First-principles data

According to PBE0-D3(BJ)/SMD//B3LYP-D4, Si–O scission in Si(OH)F2-OH by HF2⁻(aq) (plus 3 explicit H2O, etchant conc. 1 M, proceeding associatively) (remark: this method missed its lab check) has a relative Gibbs energy of the pre-reactive complex (25 °C, separated reactants as zero) of -3.4 kJ/mol, a Gibbs free energy of the first transition state (Si-F bond formation) relative to the separated reactants at 25 °C of 21.1 kJ/mol, a G(first intermediate, adduct) − G(separated reactants) at 25 °C of -4.1 kJ/mol, a Gibbs free energy ΔG at 25 °C of the second transition state, in which the Si–O bond forms and hydrogen is transferred, referenced to infinitely separated reactants of 32.0 kJ/mol, a relative free energy at 25 °C of the adduct formed as the second intermediate, with the sum of the isolated reactants set to zero of 22.3 kJ/mol and a ΔG(TS3, Si–O cleavage + H transfer) vs. separated reactants at 25 °C of 35.5 kJ/mol. At the ωB97X-D3(BJ) level, gaseous Mo(NtBu)2F2 (name: bis(tert-butylimido)difluoromolybdenum) shows a zero-point vibrational energy of 7.075 eV. At the optB88-vdW//rev-vdW-DF2 level, the reaction PhEt* + O* → cyclo[C(CHCH3)CHCHCHCHCH]* + OH* on Mo(111) (PhEt: ethylbenzene) (remark: not checked against measurements) shows a ΔE_rxn (species adsorbed separately) of 0.03 eV. According to r²SCAN with semicore states, an O atom (bonded to 3 In at 2.09 to 2.18 Å) in a-In–Ga–Zn–O with cation ratio In:Ga:Zn = 10:1:1 (pristine, quenched model 1) (remark: such values missed their lab check; a learned potential made the glass) has an electric quadrupole coupling constant C_Q of the O-17 nucleus of 4.61 MHz. At the CCSD(T) with measured sublimation enthalpies and rev-vdW-DF2's formation energy of the solid level, the reaction 2 Ni(tmeda)Cl2(g) + SiH4(g) → Ni2Si(s) + 2 tmeda(g) + 4 HCl(g) (tmeda: tetramethylethylenediamine) shows a reaction enthalpy at 298 K of 1.05 eV. At the r2SCAN level, decohesion at a (111) layer of bismuth atoms substituting for silicon in Si (Fd-3m, no. 227) (bismuth sheet concentration 1.95/nm², equivalent to 1 in every 4 primitive planar cells, neutral supercell, split at an interlayer distance of 2.36 Å) shows a cohesive stress at a rigid separation of 2.2 Å of 2.16 GPa. According to PBEsol (partly with r²SCAN force constants) + T-matrix and Boltzmann transport, a H_i center in cubic BN (-1 charge state, 1 × 10²⁰ defects per cm³, at 300 K within the relaxation time approximation, excluding scattering by free carriers) (remark: the same calculation in r2SCAN missed its lab check on dopants that give free carriers; the defect's scattering is probably a little low) has a phonon frequency at 50% cumulative lattice thermal conductivity of 6.4 THz and a phonon mean free path at 50% cumulative thermal conductivity of 470 nm. According to CCSD(T)//ωB97X-D3(BJ), the appearance of O⁺ from gaseous MoOFCl under electron impact (co-products: MoFCl + 2 e⁻) (remark: not checked against measurements; some of this molecule's thresholds have a large triples correction) has an Eth (thermochemical, 0 K) of 20.35 eV. At the ωB97M-V/SMD//B3LYP-D4 with 12 explicit outer waters level, the binding of neutral C2H5NO2 to [Ti(C2H4NO2)(OH)3(H2O)] in water yielding [Ti(C2H4NO2)2(OH)2] and 2 H2O (ligand, in any protonation state: glycinate) (remark: not checked against measurements, and ωB97M-V/SMD's mean absolute error on binding constants is 1.8 log units) shows a base-10 logarithm of the equilibrium constant at 25 °C of -2.2 and a standard-state reaction Gibbs free energy (25 °C) of 12.5 kJ/mol. According to PBEsol, Y2Rh3Ge (R-3m, no. 166) has a lattice parameter along the a axis of 5.514 Å and a lattice parameter c of 11.7944 Å. Experimentally, Y2Rh3Ge (R-3m) has a = 5.552, c = 11.82 Å (X-ray diffraction). At the r2SCAN level, Nb (Im-3m) (in shear on (112) along [-1-11], other stresses relaxed) (remark: the structure may change to another form before the highest stress) shows an energy increase ΔE relative to the unsheared crystal at 2.4% shear strain of 0.5 meV/atom, an energy increase ΔE relative to the unsheared crystal at 3% shear strain of 0.6 meV/atom, an energy increase ΔE relative to the unsheared crystal at 3.5% shear strain of 0.7 meV/atom, an energy increase ΔE relative to the unsheared crystal at 5.2% shear strain of 2.0 meV/atom, an energy increase ΔE relative to the unsheared crystal at 7% shear strain of 4.5 meV/atom and an energy increase ΔE relative to the unsheared crystal at 10.5% shear strain of 14.6 meV/atom. At the r²SCAN+rVV10 with PBEsol's Born charges and ε∞ level, Sr4Ti3O10 in the Ruddlesden-Popper structure with 1 substitutional Sn on the Ti sublattice per 2-formula-unit cell (stress-free, space group C2/m, the ideal Ruddlesden-Popper cell's axes a ≤ b, single domain at 0 K and fixed strain) (remark: this method missed its lab check) shows an a-axis relative permittivity between −1 and +1 MV/cm of 94.7, a change in a-axis polarization from 0 to 1 MV/cm of 8.30 μC cm⁻² and an energy-storage density W at E = 1 MV/cm (E ∥ a) of 3.72 J/cm³. According to r2SCAN, the recoil ejection of O from the surface of clean MgO(100) (kick 25° from the outward normal at a random open azimuth to the O atom, which has 5 O-Mg bonds to the surface and is outermost, 1.41 nm² cell at 0 K) (remark: on a coarse k-mesh that may miss the band edges) has a calculated pre-kick E_gap of the slab of 4.14 eV. At the r2SCAN level, F_O in amorphous In-Ga oxide (In:Ga = 1:5) (at an O site with original Ga–O bond lengths of 1.87, 1.91 and 1.92 Å, EF at the CBM, referenced to ½F2 and ½O2) (remark: a learned potential made the glass; not checked against measurements; one site in one model; includes a lasting rearrangement of the glass) shows a charged-state formation energy (q = +1) of -0.74 eV. According to r²SCAN+rVV10, the reaction SiHMe3 → SiMe3* + H* (dissociative adsorption) on clean (110) surface of W (surface cell area 1.13 nm²) (remark: not checked against measurements) has a ΔE_rxn from the separated reactants to the product of -2.35 eV. At the r²SCAN+rVV10 level, the reaction OctPO3H2 → C8H18O3P* + H* (by O-H scission, opening one of the surface's Si-O bonds; OctPO3H2 = octylphosphonic acid) on SiOCH model surface of methylated a-SiO2 (2.8 Si-CH3/nm², 1.4 OH/nm²) (2.90 nm² surface unit cell) (remark: not checked against measurements; one patch of a glass that a learned potential made; the slab may have a lower form) shows an annealed-surface reaction energy, separated reactants to adsorbed products of -0.29 eV.